{"formula": "WMoGe4", "sg": "Cmmm", "case": "(010) surface, 12.3 Å film", "xc": "r²SCAN+SOC", "calculated band gap Eg [eV]": 0.0}
{"formula": "Au3BaSi", "sg": "I4mm, tetragonal", "case": "(100) face, 7.0 Å thick layer", "xc": "DFT (PBEsol)", "calculated band gap Eg [eV]": 0.0}
{"formula": "Ag3PS4", "sg": "Pmn21, orthorhombic", "xc": "DFT-LDA", "calculated band gap Eg [eV]": 1.0, "measured": "optical gap 2.43 eV (at room temperature, by diffuse reflectance)"}
{"formula": "Se4TeZr", "sg": "P2/m, monoclinic", "xc": "mTASK", "calculated band gap Eg [eV]": 1.4}
{"formula": "NbRu3TaTi", "sg": "P4mm, tetragonal", "xc": "HSE06 hybrid DFT", "calculated band gap Eg [eV]": 0.0}
{"formula": "Ge2RuZr2", "sg": "P4/mbm, tetragonal", "xc": "r2SCAN meta-GGA", "calculated band gap Eg [eV]": 0.0}
{"formula": "Co2CuNi", "sg": "I-4m2, tetragonal", "case": "(100) face, 5.3 Å thick layer", "xc": "HSE12s", "calculated band gap Eg [eV]": 0.0}
{"formula": "BaMg2AuZn", "sg": "I4mm", "case": "(100) surface, 4.5 Å film", "xc": "MS1", "calculated band gap Eg [eV]": 0.0}
{"formula": "CoTi2", "case": "(001) film, slab thickness ca. 10 Å, Miller indices {100} in the underlying cubic lattice, Nb substitution at the outermost Ti positions", "xc": "HSE06 hybrid DFT", "calculated band gap Eg [eV]": 0.0}
{"formula": "HfSnTe2", "sg": "P4mm, tetragonal", "xc": "r²SCAN+rVV10", "calculated band gap Eg [eV]": 0.0}
{"formula": "In6YZr5", "sg": "Immm, orthorhombic", "case": "(001) face, 20.0 Å thick layer", "xc": "r²SCAN+D3(BJ)-ATM", "calculated band gap Eg [eV]": 0.0}
{"formula": "Bi2Se3", "sg": "P21/m, monoclinic", "case": "(100) face, 7.2 Å thick layer", "xc": "mBEEF", "calculated band gap Eg [eV]": 1.4, "measured": "bulk Bi2Se3 (tetradymite, R-3m): band gap 0.27 eV (298 K)"}
{"formula": "Cl4HgK2", "sg": "C2/m, monoclinic", "case": "(001) face, 13.8 Å thick layer", "xc": "SCAN+rVV10", "calculated band gap Eg [eV]": 3.1}
{"formula": "BaAuGe", "sg": "P-6m2", "case": "(11-20) surface, 6.7 Å film", "xc": "HSE06 hybrid DFT", "calculated band gap Eg [eV]": 0.0}
{"formula": "BaO3Ti", "sg": "C2/c, monoclinic", "case": "(001) face, 11.9 Å thick layer", "xc": "DFT (PBEsol)", "calculated band gap Eg [eV]": 4.0, "measured": "bulk BaO3Ti (perovskite, P4mm): band gap 3.3 eV (approximate)"}
{"formula": "K2PtSb2", "sg": "Cmcm, orthorhombic", "xc": "HSE06 hybrid DFT", "calculated band gap Eg [eV]": 1.1}